Computed values

Ti$_{2}$Pt$_{3}$SSe$_{9}$ [P3m1] by optB88-vdW => calculated band gap 0.0 eV
Re$_{3}$Te$_{2}$Se$_{2}$Br, two-dimensional (2D) nanosheet by revTPSS => ionization potential 6.0 eV
NbTi$_{3}$O$_{8}$ [C222], +0.5% isotropic strain within the (001) plane by PBE => magnetic moment 0.0 μB/atom
wurtzite ZnO [P6$_{3}$mc], uniaxial strain ∥ [0001]: +3%, transverse dimensions constant by GW (G0W0 from PBE) => calculated band gap 1.9 eV [measured: unstrained ZnO (hexagonal, P63mc): band gap = 3.3 eV]
Ba$_{2}$Sn [Pnma], +4.5% strain applied along the [001] axis by RPBE => volume 47 Å³/atom
Ce$_{3}$ZrO$_{8}$ [C2/c], +2.4% isotropic strain within the (010) plane by r2SCAN0 => calculated smallest direct gap 4.498 eV
defect chalcopyrite HgGa$_{2}$Se$_{4}$ [I-4], (001) in-plane biaxial strain of +2%, no out-of-plane cell relaxation by r²SCAN => hole mass (harmonic mean over directions) 0.326 m_e, energy relative to the unstrained cell 4.591 meV/atom, mean in-plane stress, positive in tension 1.457 GPa
Ni3TeO6 [R3], spins alternating (10-10) planes by r²SCAN => largest spin moment on one atom 1.642 μB, energy relative to the ferromagnetic start -7.40 meV per Ni atom [measured: Ni3TeO6 (R3): ordered moment = 1.93 μB (for Ni, 1.5 K, neutron powder diffraction)]
InGaSeTe [Fmmm], +2.4% uniaxial strain along [100] by PBE => volume 30 Å³/atom
cubic CsSnI$_{3}$ by HSE06@PBE => calculated band gap 0.6 eV
TiCuW$_{2}$ [R3m] by PET-OMat-S (machine-learned potential) => volume 16 Å³/atom
SnSe, two-dimensional (2D) nanosheet by HSE06@PBE => ionization potential 4.6 eV
TiGeSi [F222] by PBEsol (remark: doubtful: it includes the strain energy of another functional's geometry) => formation energy -0.6 eV/atom
Sn$_{2}$GeSiO$_{8}$ [Cmmm], +2.4% strain applied along the [001] axis by HSE06@PBE => calculated smallest direct gap 3.125 eV
MgCo$_{3}$Cr$_{8}$O$_{16}$ [P-4m2] by PBE+U => lattice constant a 5.990 Å, lattice constant c 8.472 Å
HfSi3O8 [Fmm2], at 3 GPa by PBE => calculated band gap 4.9 eV
Zn2SSe [P3m1], -1.5% uniaxial strain along [0001] by PBEsol (remark: without LO-TO splitting) => highest zone-center phonon 309 cm-1
GeSi3 [P-4m2] by SevenNet-l3i5 (machine-learned potential) => elastic constant C44 50.93 GPa, Poisson's ratio (Hill average) 0.280, Vickers hardness (empirical estimate) 6.674 GPa, longitudinal speed of sound in a polycrystal 6.857 km/s, transverse speed of sound in a polycrystal 3.792 km/s, elastic Debye temperature 454.6 K
wurtzite InN, +0.8% strain applied along the [0001] axis by PBEsol+D3(BJ) => volume 15 Å³/atom [measured: unstrained InN (P63mc): volume = 15.39 Å³/atom (diffraction)]
HfRe$_{2}$ [P6$_{3}$/mmc], +0.75% isotropic strain within the (0001) plane by PBEsol => volume 17 Å³/atom
V2SSe3 [P3m1], on the lattice of W2SSe3 by PBE+D3(BJ) => magnetic moment 0.3 μB/atom
In$_{2}$AlAsSb$_{2}$ [Pm] by CHGNet 0.3.0 (machine-learned potential) => volume 32 Å³/atom
Ba$_{2}$SiN$_{2}$Cl$_{2}$ [C2/m], 2 GPa by r²SCAN => calculated smallest direct gap 3.567 eV
anatase TiO2 [I41/amd] by PBEsol => volume 11 Å³/atom [measured: volume = 11.17 Å³/atom (diffraction)]